Simulation summary

## Mg2NF (I41/amd)
DFT-LDA results
computed direct gap E_g,dir: 2.346 eV

## CaAg2SnSe4 (I-42m), on the lattice of CaAg2SnS4
HSE results
computed direct gap E_g,dir: 1.845 eV
reciprocal of the direction-averaged inverse hole effective mass: 0.422 m₀

## Hg2Zn2Se3Te (C2)
HSE results
computed direct gap E_g,dir: 0.949 eV
reciprocal of the direction-averaged inverse hole effective mass: 0.171 m₀

## titanium nitride bromide (TiNBr) (R-3m)
evGW0@r²SCAN results
computed direct gap E_g,dir: 2.552 eV

## Ba2HgAs2 (Cmc2_1), -1.6% biaxial strain in the (001) plane
HSE results
computed direct gap E_g,dir: 0.641 eV

## tetragonal TlSe (I4/mcm)
DFT-LDA results
remark: doubtful: the gap is so narrow that the bands may be crossed or inverted
computed direct gap E_g,dir: 0.526 eV
experiment: smallest direct gap = 0.99 eV (in the basal plane, polarised optical measurement)

## C8H8OS2 (P-1), +1.5% biaxial strain in the (001) plane
HISS results
computed direct gap E_g,dir: 3.120 eV
reciprocal of the direction-averaged inverse hole effective mass: 3.979 m₀

## double perovskite Sr2CoNbO6 (Fm-3m)
HSE results
computed direct gap E_g,dir: 3.693 eV